compound; space group; case; functional; remark; result; lab value
tetragonal LaC2; I4/mmm; +2% uniaxial strain along [110], other dimensions held; RPBE; -; "density of states within about 0.2 eV of the Fermi level 0.348 states/eV per atom; mean Fermi velocity 6.927 10⁵ m/s"; -
Pt; Fm-3m; -; DFT-PBE; -; "density of states within about 0.2 eV of the Fermi level 1.902 states/eV per atom; mean Fermi velocity 4.104 10⁵ m/s; Drude plasma energy (mean over directions) 8.405 eV; resistivity times mean free path, ρλ (mean over directions) 3.643 10⁻¹⁶ Ω m²"; plasma energy = 6.6 eV (300 K, infrared Drude fit)
InGaNSb; R3m; -; PBE+D3(BJ); -; density of states within about 0.2 eV of the Fermi level 0.205 states/eV per atom; -
β-MoB2; R-3m, No. 166; +1.5% biaxial strain in the (0001) plane; DFT-PBE; -; density of states within about 0.2 eV of the Fermi level 0.311 states/eV per atom; -
HfZrC2; P-6m2, No. 187; -; DFT-PBEsol; -; density of states within about 0.2 eV of the Fermi level 0.095 states/eV per atom; -
NiSe; P6_3/mmc, No. 194; on the lattice of NiS; RPBE; -; "density of states within about 0.2 eV of the Fermi level 0.554 states/eV per atom; largest spin moment on one atom 0.000 μB"; -
PbHg2; P6/mmm, No. 191; -; DFT (LDA); -; "density of states within about 0.2 eV of the Fermi level 0.326 states/eV per atom; mean Fermi velocity 11.44 10⁵ m/s"; -
ZrNbCN; I4_1md, No. 109; -; DFT-PBEsol; -; "density of states within about 0.2 eV of the Fermi level 0.325 states/eV per atom; shear modulus (Hill average) 181.5 GPa; Young's modulus (Hill average) 448.4 GPa; elastic constant C11 625.9 GPa; elastic constant C12 124.5 GPa; elastic constant C13 113.0 GPa"; -
ScMgGe; P6_3mc, No. 186; on the lattice of ScAuGe; DFT (LDA); -; density of states within about 0.2 eV of the Fermi level 0.613 states/eV per atom; -
Hf2ZrCN2; P3m1, No. 156; -; vdW-DF-cx; -; density of states within about 0.2 eV of the Fermi level 0.269 states/eV per atom; -
HfTaN2; P-6m2; -; DFT-PBE; -; density of states within about 0.2 eV of the Fermi level 0.337 states/eV per atom; -
TiCu2Al; Fm-3m, No. 225; -; DFT-r2SCAN; -; "density of states within about 0.2 eV of the Fermi level 0.394 states/eV per atom; mean Fermi velocity 5.396 10⁵ m/s"; -
TaVC2; P-6m2, No. 187; -; DFT-PBEsol; -; "density of states within about 0.2 eV of the Fermi level 0.961 states/eV per atom; mean Fermi velocity 2.760 10⁵ m/s; shear modulus (Hill average) 126.1 GPa; Young's modulus (Hill average) 332.0 GPa; elastic constant C11 499.4 GPa; elastic constant C12 187.8 GPa"; -
Ag3Sb; Pmm2, No. 25; -; DFT-r2SCAN; -; "density of states within about 0.2 eV of the Fermi level 0.265 states/eV per atom; mean Fermi velocity 9.343 10⁵ m/s"; -
Hf2Au; I4/mmm, No. 139; +0.8% biaxial strain in the (001) plane; DFT (LDA); -; "density of states within about 0.2 eV of the Fermi level 0.379 states/eV per atom; mean Fermi velocity 4.735 10⁵ m/s"; -
B2 IrAl; -; -; DFT-PBE; doubtful; density of states within about 0.2 eV of the Fermi level 0.288 states/eV per atom; -
epsilon-TiH2; I4/mmm; -; DFT-PBEsol; -; density of states within about 0.2 eV of the Fermi level 0.381 states/eV per atom; -
CuNi2Si; Fm-3m, No. 225; on the lattice of LiNi2Si; DFT-r2SCAN; -; "density of states within about 0.2 eV of the Fermi level 0.472 states/eV per atom; mean Fermi velocity 6.550 10⁵ m/s; largest spin moment on one atom 0.000 μB"; -
θ-TaN; -; -; DFT-PBE; -; "density of states within about 0.2 eV of the Fermi level 0.035 states/eV per atom; shear modulus (Hill average) 240.0 GPa; Young's modulus (Hill average) 582.7 GPa; elastic constant C11 634.4 GPa; elastic constant C12 203.1 GPa; elastic constant C13 145.2 GPa"; TaN (hexagonal): Young's modulus = 590 GPa
RuSi; P6_3/mmc, No. 194; -; DFT-PBEsol; -; "density of states within about 0.2 eV of the Fermi level 0.539 states/eV per atom; energy relative to the CsCl type structure 288.9 meV/atom"; -
IrCuAl2; P4/mmm, No. 123; on the lattice of NiCuAl2; DFT-PBEsol; -; "density of states within about 0.2 eV of the Fermi level 0.242 states/eV per atom; mean Fermi velocity 7.593 10⁵ m/s; Drude plasma energy (mean over directions) 5.889 eV; Drude plasma energy (in the basal plane) 5.265 eV; Drude plasma energy (along c) 6.971 eV; resistivity times mean free path, ρλ (mean over directions) 12.12 10⁻¹⁶ Ω m²"; -
In; I4/mmm, No. 139; +2.4% uniaxial strain along [100]; DFT-r2SCAN; -; "density of states within about 0.2 eV of the Fermi level 0.430 states/eV per atom; mean Fermi velocity 15.58 10⁵ m/s; Drude plasma energy (mean over directions) 10.91 eV; resistivity times mean free path, ρλ (mean over directions) 6.946 10⁻¹⁶ Ω m²"; unstrained In (I4/mmm): plasma energy = 10.9 eV (unrestricted Drude plus two-Lorentz fit)
Co2ZrSi2; I4/mmm, No. 139; at 20 GPa; DFT (LDA); -; density of states within about 0.2 eV of the Fermi level 0.426 states/eV per atom; -
AuIn2; Fm-3m; -3% biaxial strain in the (001) plane; DFT-r2SCAN; -; "density of states within about 0.2 eV of the Fermi level 0.319 states/eV per atom; mean Fermi velocity 12.03 10⁵ m/s; mean in-plane stress, positive in tension -2.679 GPa"; -
B2 MgAg; -; +4.5% biaxial strain in the (001) plane; PBE+D3(BJ); -; "density of states within about 0.2 eV of the Fermi level 0.288 states/eV per atom; mean Fermi velocity 12.44 10⁵ m/s; Drude plasma energy (mean over directions) 8.470 eV; Drude plasma energy (in the basal plane) 8.488 eV; Drude plasma energy (along c) 8.434 eV; resistivity times mean free path, ρλ (mean over directions) 9.123 10⁻¹⁶ Ω m²"; -
InAuCuSn; P3m1; -; DFT-PBEsol; -; "density of states within about 0.2 eV of the Fermi level 0.327 states/eV per atom; mean Fermi velocity 10.66 10⁵ m/s; Drude plasma energy (mean over directions) 7.318 eV; Drude plasma energy (in the basal plane) 7.772 eV; Drude plasma energy (along c) 6.313 eV; resistivity times mean free path, ρλ (mean over directions) 10.55 10⁻¹⁶ Ω m²"; -
Al2Pt; I4/mmm; -; LDA (VWN)+SOC; -; "density of states within about 0.2 eV of the Fermi level 0.243 states/eV per atom; mean Fermi velocity 9.253 10⁵ m/s"; -
TiAgIrAl; F-43m, No. 216; on the lattice of TiRuIrAl; DFT (LDA); -; "density of states within about 0.2 eV of the Fermi level 0.822 states/eV per atom; mean Fermi velocity 2.803 10⁵ m/s"; -
AuZnAs; F-43m, No. 216; -; LAK; -; "density of states within about 0.2 eV of the Fermi level 0.224 states/eV per atom; mean Fermi velocity 7.764 10⁵ m/s"; -
D022-TiGa3; I4/mmm; -; DFT-PBE; -; "density of states within about 0.2 eV of the Fermi level 0.374 states/eV per atom; mean Fermi velocity 5.402 10⁵ m/s"; -
Cu3Au-type TaIr3; -; -; LDA+SOC; -; "density of states within about 0.2 eV of the Fermi level 0.390 states/eV per atom; mean Fermi velocity 5.776 10⁵ m/s"; -
MoP; P-6m2, No. 187; -0.75% uniaxial strain along [1-100]; DFT-PBEsol; -; "density of states within about 0.2 eV of the Fermi level 0.379 states/eV per atom; mean Fermi velocity 6.358 10⁵ m/s; Drude plasma energy (mean over directions) 5.588 eV; resistivity times mean free path, ρλ (mean over directions) 10.96 10⁻¹⁶ Ω m²; energy relative to the unstrained cell 0.737 meV/atom; uniaxial stress, positive in tension -2.221 GPa"; -